{"formula": "RuCoNi2Si8", "sg": "P4mm, tetragonal", "case": "ε_biax = -3% in the (100) plane", "xc": "DFT (PBEsol)", "c [Å]": 10.70, "mass density [g cm⁻³]": 5.408, "avg. NN distance rNN [Å]": 2.286, "shortest center-to-vertex distance in the Co coordination polyhedron [Å]": 2.229, "longest center-to-vertex distance in the Co coordination polyhedron [Å]": 2.334, "strain along the (100) plane normal [%]": 2.983}
{"formula": "AlB2-type YB2", "sg": "P6/mmm", "case": "-2% uniaxial strain along [11-20]", "lab value": "unstrained YB2 (AlB2 type, P6/mmm): a = 3.304, c = 3.846 Å, density = 5.07 g/cm³ (X-ray density)", "xc": "DFT (PBEsol)", "c [Å]": 3.839, "mass density [g cm⁻³]": 5.248, "avg. NN distance rNN [Å]": 2.131, "shortest center-to-vertex distance in the Y coordination polyhedron [Å]": 2.676, "longest center-to-vertex distance in the Y coordination polyhedron [Å]": 2.692, "average transverse strain [%]": 0.302}
{"formula": "Ba2RuPbO6", "sg": "P4/mmm, tetragonal", "case": "+3.6% strain applied along the [100] axis", "xc": "DFT (PBEsol)", "c [Å]": 8.352, "mass density [g cm⁻³]": 7.554, "avg. NN distance rNN [Å]": 2.195, "shortest center-to-vertex distance in the Ba coordination polyhedron [Å]": 2.856, "longest center-to-vertex distance in the Ba coordination polyhedron [Å]": 3.087, "average transverse strain [%]": -0.838}
{"formula": "ordered Hf0.5Zr0.5C", "sg": "R-3m, rhombohedral", "case": "-3.6% strain applied along the [1-100] axis", "xc": "DFT (PBE)", "c [Å]": 16.34, "mass density [g cm⁻³]": 9.722, "avg. NN distance rNN [Å]": 2.291, "shortest center-to-vertex distance in the Zr coordination polyhedron [Å]": 2.309, "longest center-to-vertex distance in the Zr coordination polyhedron [Å]": 2.349, "average transverse strain [%]": 0.814}
{"formula": "FeCo2Ni", "sg": "P4/mmm, tetragonal", "case": "-1% strain applied along the [100] axis", "xc": "DFT-LDA", "c [Å]": 3.448, "mass density [g cm⁻³]": 9.516, "avg. NN distance rNN [Å]": 2.423, "shortest center-to-vertex distance in the Fe coordination polyhedron [Å]": 2.423, "longest center-to-vertex distance in the Fe coordination polyhedron [Å]": 2.440, "average transverse strain [%]": 0.408}
{"formula": "PtRhAl4", "sg": "P4/mmm, tetragonal", "case": "+3% strain applied along the [100] axis", "xc": "DFT (PBEsol)", "c [Å]": 5.515, "mass density [g cm⁻³]": 6.479, "avg. NN distance rNN [Å]": 2.554, "shortest center-to-vertex distance in the Pt coordination polyhedron [Å]": 2.558, "longest center-to-vertex distance in the Pt coordination polyhedron [Å]": 2.758, "average transverse strain [%]": -0.413}
{"formula": "Na2CuF4", "sg": "P2_1/c, monoclinic", "lab value": "c = 5.612 Å (single crystal, single-crystal X-ray diffraction, on the paper's own axes)", "xc": "r2SCAN meta-GGA", "remark": "doubtful", "c [Å]": 5.568}
{"formula": "PbGeCTe", "sg": "R3m, rhombohedral", "xc": "rVV10", "remark": "doubtful", "c [Å]": 24.96}
{"formula": "Cu2ZnO4", "sg": "I4_1/amd, tetragonal", "case": "ε_biax = -0.5% in the (100) plane", "xc": "DFT (PBEsol)", "c [Å]": 10.34, "mass density [g cm⁻³]": 5.628, "avg. NN distance rNN [Å]": 1.853, "shortest center-to-vertex distance in the Cu coordination polyhedron [Å]": 1.835, "longest center-to-vertex distance in the Cu coordination polyhedron [Å]": 1.837, "strain along the (100) plane normal [%]": 0.260}
{"formula": "bromine trifluoride", "sg": "Cmc2_1, orthorhombic", "case": "ε_biax = +0.5% in the (001) plane", "lab value": "BrF3 (Cmc21): a = 5.315, b = 7.305, c = 6.624 Å (diffraction, on the paper's own axes)", "xc": "PBE+D3(BJ)", "c [Å]": 6.008, "mass density [g cm⁻³]": 3.331, "avg. NN distance rNN [Å]": 1.877, "shortest center-to-vertex distance in the F coordination polyhedron [Å]": 1.806, "longest center-to-vertex distance in the F coordination polyhedron [Å]": 2.140}
{"formula": "WMo2ReS8", "sg": "P-6m2, hexagonal", "case": "+2% strain applied along the [11-20] axis", "xc": "PBE+D3(BJ)", "c [Å]": 23.91, "mass density [g cm⁻³]": 6.519, "avg. NN distance rNN [Å]": 2.394, "shortest center-to-vertex distance in the Re coordination polyhedron [Å]": 2.385, "longest center-to-vertex distance in the Re coordination polyhedron [Å]": 2.394, "average transverse strain [%]": -0.356}
{"formula": "Ga2NP", "sg": "P3m1, trigonal", "case": "+1.5% strain applied along the [11-20] axis", "xc": "DFT (PBE)", "remark": "doubtful", "c [Å]": 17.59}